According to DFT-r2SCAN, a Cu dopant on a Ta site (12-fold site) in Ta3B2 (#127) (dopant: Cu, 16.7%) has a cell parameter a of 6.040 Å, a lattice parameter c of 3.286 Å, an average nearest-neighbor distance at the 12-coordinate dopant site of 2.649 Å and a relative change in volume per atom of -4.595 %.
According to DFT-r2SCAN, a Mg dopant on a Ru site in RuB (#187) (site fraction 1/18) has a cell parameter a of 2.869 Å, a lattice parameter c of 2.849 Å, an average nearest-neighbor distance at the 6-coordinate dopant site of 2.284 Å and a relative change in volume per atom of 0.989 %.
At the DFT-PBEsol level, B2 GdCu shows a cell parameter a of 3.445 Å, a volumetric mass density of 8.964 g cm⁻³, an avg. NN distance rNN of 2.984 Å and a minimum interatomic distance of 2.984 Å. In the lab, it shows a = 3.503 Å (CsCl type, X-ray diffraction).
According to DFT-r2SCAN, OsSbTe (#14) has a cell parameter a of 6.664 Å, a b-axis lattice constant of 6.566 Å and a lattice parameter c of 6.730 Å.
At the DFT-PBEsol level, Mg2RhAl4Ge2 (C2/m) shows a cell parameter a of 5.737 Å, a b-axis lattice constant of 5.730 Å and a lattice parameter c of 10.14 Å.
According to DFT-PBEsol, Rh substituting for Co in MnCo2Sn (Fm-3m) (1 in 16) has a cell parameter a of 5.924 Å, an average nearest-neighbor distance at the 8-coordinate dopant site of 2.615 Å and a relative change in volume per atom of 1.190 %.
According to DFT-r2SCAN, a 2D sheet of NaSnBr3 has a cell parameter a of 4.279 Å, a b-axis lattice constant of 7.429 Å and a geometric thickness (center to center of the outermost atoms) of 7.161 Å.
According to DFT-r2SCAN, a Ru dopant on an Ir site in TiIrAl5 (#123) (site fraction 1/4) has a cell parameter a of 4.134 Å, a lattice parameter c of 6.600 Å, an average nearest-neighbor distance at the 8-coordinate dopant site of 2.468 Å and a relative change in volume per atom of -0.171 %.
At the DFT-HSE06 level, a F dopant on an O site (site 4 of 6) in ZrW2O8 (#31) (site fraction 1/32) shows a cell parameter a of 5.920 Å, a b-axis lattice constant of 7.315 Å, a lattice parameter c of 9.218 Å, an average distance from the dopant site to its nearest neighbor of 1.914 Å and a relative change in volume per atom of 0.364 %.
According to DFT-PBEsol, ZrMnRh2 (#225) has a cell parameter a of 6.268 Å, a volumetric mass density of 9.492 g cm⁻³, an avg. NN distance rNN of 2.714 Å and a minimum interatomic distance of 2.714 Å.
At the DFT-r2SCAN level, lapieite (CuNiSbS3) shows a cell parameter a of 4.907 Å, a b-axis lattice constant of 7.441 Å, a lattice parameter c of 12.32 Å, a volumetric mass density of 5.022 g cm⁻³, an avg. NN distance rNN of 2.276 Å and a minimum interatomic distance of 2.212 Å. When it is measured, a = 4.9, b = 7.422, c = 12.508 Å (X-ray diffraction, on the paper's own axes) and the density is 4.97 g/cm³ (lapieite).
At the DFT-r2SCAN level, MgAu2ZnAl (#156) shows a cell parameter a of 4.453 Å, a lattice parameter c of 5.225 Å, a volumetric mass density of 9.451 g cm⁻³, an avg. NN distance rNN of 2.556 Å and a minimum interatomic distance of 2.513 Å.